DFT results

According to EAM (force field), CoNiAl2 (P4/mmm) (-1.2% biaxial strain in the (110) plane) has an average volume per atom of 13.3 Å3/atom. According to PBE, Mg4CuO5 (R-3m) has an average volume per atom of 9.7 Å3/atom. At the PBE level, PtCoOSe (R3m) shows an average volume per atom of 14.2 Å3/atom. At the MACE-MPA-0 (machine-learned potential) level, ordered Sn₀.₅Si₀.₅Se₂ (No. 5) shows an average volume per atom of 33.2 Å3/atom. According to LDA, LiTaO₃ (No. 127) has an average volume per atom of 11.0 Å3/atom. Experimentally, LiTaO3 (R3c) has a volume of 10.57 Å³/atom (293 K, diffraction). According to PBE, WN (P63/mmc) has an average volume per atom of 10.2 Å3/atom. As measured, WN (P-6m2) has a volume of 10.23 Å³/atom (diffraction). At the MACE-MPA-0 (machine-learned potential) level, Cs₂SnGeCl₆ (No. 83) shows an average volume per atom of 33.2 Å3/atom. According to PBE, HfWS₅ (No. 107) has an average volume per atom of 35.0 Å3/atom.